Calculated properties

Ta7W in #229 by r2SCAN → V/N 17.7 Å3/atom
Tl2CuZnScSe4 in #160 by r2SCAN → V/N 24.8 Å3/atom
Y3InO in #221 by r2SCAN → V/N 21.7 Å3/atom
magnesium tungstate in #2 by r2SCANh → V/N 12.6 Å3/atom; vs observed: MgWO4 (P2/c): volume = 10.98 Å³/atom (diffraction)
stannous sulfate in #11 by r2SCAN+rVV10 → V/N 14.5 Å3/atom; vs observed: SnSO4 (Pnma): volume = 13.87 Å³/atom (diffraction)
ordered Ga0.5Al0.5Te in #186 by r2SCAN+rVV10 → V/N 30.8 Å3/atom
pyrite-type platinum pernitride by r2SCAN → V/N 9.3 Å3/atom
Ta2In2CS2 in R-3m by vdW-DF3-opt2 → V/N 18.6 Å3/atom
Ta2O3F3 in #166 by r2SCAN → V/N 15.5 Å3/atom
(PH4)Cl·3HF in P1 by r2SCAN+rVV10 → V/N 10.6 Å3/atom
K2BaHgSb2 in #26 by PBE0 → V/N 37.2 Å3/atom
RhIrB2 in #187 by r2SCAN → V/N 10.3 Å3/atom
Nb5C4N in #12 by r2SCAN → V/N 11.2 Å3/atom
Cs2CaH4 in I4/mmm by r2SCAN → V/N 23.4 Å3/atom
GeAsTe3 in #148 by HSE06 → V/N 37.3 Å3/atom
Y3SnN4 in #221 by r2SCAN → V/N 14.5 Å3/atom